| crystal | space group | case | observed | theory | remark | result |
|---|---|---|---|---|---|---|
| CoAl3 (11-20) surface | R-3m, no. 166 | 8.4 Å thick layer | - | EAM (force field) | - | γ_surf 1.8 J/m2 |
| TaSbNbAsO10 | Amm2, no. 38 | - | - | MACE-MPA-0 (machine-learned potential) | - | E_form -2.0 eV atom⁻¹ |
| HInO2 | Pmn21, no. 31 | - | volume 9.80 Å³/atom (diffraction) | MACE-MPA-0 (machine-learned potential) | - | average volume per atom 10 A^3/atom |
| dolomite-type BaB2TiO6 | R-3, no. 148 | neutral V_{O} defect, pure-element reservoirs, 30-atom supercell | - | MACE-MPA-0 (machine-learned potential) | - | formation energy 5.8 eV |
| InGa2Sb3 | P3m1, no. 156 | neutral V_{Sb} defect (next to 1 Ga and 3 In), simulation box of 24 atoms | - | DFT-PBE | doubtful: the moment doesn't fit the electron count, so bands are partly filled on this k-mesh | theoretical gap between the highest occupied and lowest unoccupied levels 0.000 eV |
| indium(III) oxide | C2/m, no. 12 | - | In2O3 (Ia-3): formation enthalpy -925.8 kJ/mol (298 K, Kubaschewski thermochemical tables) | DFT-PBE | doubtful: it includes the strain energy of another functional's geometry | E_form -1.5 eV atom⁻¹ |
| NiCuAl | Imm2, no. 44 | - | - | DFT-PBEsol | - | near-Fermi-level density of states (DOS, window half-width ≈ 0.2 eV) 0.486 states/eV per atom; average band velocity magnitude at EF 6.077 10⁵ m/s |
| CdSn3O4 | Amm2, no. 38 | - | - | DFT (LDA) | - | average volume per atom 16 A^3/atom |